We ran DFT (LDA) on the (100) surface of TiAl2 (Pmmn) (4.6 Å film) (remark: doubtful: it includes the strain energy of another functional's geometry) and found that its surface energy is 1.62 J/m².
We ran DFT-HSE06 on Mg3SnSSe3 (Cm) and found that its volume is 21.5 Å³ per atom.
We ran DFT (LDA) on Y2BiPS2 (P-4m2) (remark: doubtful: it includes the strain energy of another functional's geometry) and found that its energy of mixing from YBiS and YPS in the P4/nmm structure is -32.53 meV/atom.
When the UCuO4 (001) surface (P2_1/c) (thickness t = 11.4 Å) is calculated with DFT-r2SCAN, the mean distance to the nearest neighbour is 1.920 Å, the distance between the film's outermost nuclei is 9.895 Å and the shortest distance between two atoms is 1.899 Å.
When Se substituting for Te (next to 1 Ac, 3 Na and 2 Sb) in Na2AcSbTe4 (P2/m) (1 in 16) is calculated with DFT-PBEsol, the substitution energy is -0.35 eV.
When the scheelite-type scandium orthovanadate (001) surface (thickness t = 10.5 Å) is calculated with DFT-PBEsol, the calculated smallest direct gap is 2.406 eV. When bulk ScVO4 (I41/amd) is measured, the optical gap is 3.49 eV (77 K, lowest band of the luminescence excitation spectrum).
We ran DFT-PBEsol on FeCoSi (P-62m) and found that its formation energy is -0.42 eV per atom.
When the point defect Rh(V) in D022 vanadium trialuminide (1-in-9 replacement) is calculated with DFT-HSE06, the density of states within about 0.4 eV of the Fermi level is 0.146 states/eV per atom.
We ran Stillinger-Weber (force field) on ordered Zn0.5Hg0.5S0.75Se0.25 (Pm) and found that its shear modulus (Hill average) is 24.31 GPa, its Young's modulus (Hill average) is 65.47 GPa, its highest zone-centre vibration of the computed cell is 444.5 cm⁻¹, its Poisson's ratio (Hill average) is 0.346, its longitudinal speed of sound in a polycrystal is 4.033 km/s and its transverse speed of sound in a polycrystal is 1.955 km/s.
When Zr2PdAl3 (P6_3/mmc) is calculated with EAM (force field) (remark: doubtful: it relaxed to a cell whose proportions differ from the given one's by over 8%), the bulk modulus is 123 GPa.
We ran SevenNet-l3i5 (machine-learned potential) on ZrTi2Fe3 (P4/mmm) and found that its lowest optical phonon at the zone centre (negative if imaginary) is 92.62 cm⁻¹.
We ran DFT-r2SCAN on VSnPtSe6 (Cm) and found that its calculated band gap is 0.00 eV.
We ran DFT (LDA) on CuAgHgSiS4 (I-4) and found that its volume is 19.6 Å³ per atom.
We ran DFT-r2SCAN on the point defect Ni(V) in L12 VCo3 (1-in-8 replacement) (remark: doubtful) and found that its substitution energy is -0.77 eV.
When Hf2AlN MAX phase is calculated with r²SCAN+SOC, the density of states within about 0.2 eV of the Fermi level is 0.330 states/eV per atom.
We ran DFT-PBEsol on a neutral B interstitial in Mg14NiSn (P-6m2) (32-atom cell) and found that its density of states within about 0.4 eV of the Fermi level is 0.395 states/eV per atom.